First-principles data

| Formula | Space group | Case | Method | Remark | Volume [Å³ per atom] | experiment |
|---|---|---|---|---|---|---|
| ZnMg3SeTe3 | Cm, #8 | - | r2SCAN | - | 31 | - |
| CuZn2Al | Pmm2 | - | LDA | - | 13 | - |
| chalcopyrite CuBS2 | - | +3% biaxial strain parallel to (110) | r2SCAN+D3(BJ) | - | 14 | - |
| AuIn2 | Fm-3m | - | PBEsol | - | 23 | volume = 22.91 Å³/atom (diffraction) |
| cubic SnNb3 | - | uniaxial [111] strain of +1% | MACE-MPA-0 (machine-learned potential) | - | 19 | unstrained SnNb3 (Pm-3n): volume = 18.42 Å³/atom (diffraction) |
| intermetallic Pd2Cu | I4/mmm, #139 | - | EAM (force field) | - | 14 | - |
| AlGa7N5As3 | P3m1, #156 | - | HSEsol | - | 15 | - |
| Mg2Pb3 | R-3m | - | EAM (force field) | doubtful: it relaxed to a cell whose proportions differ from the given one's by over 8% | 27 | - |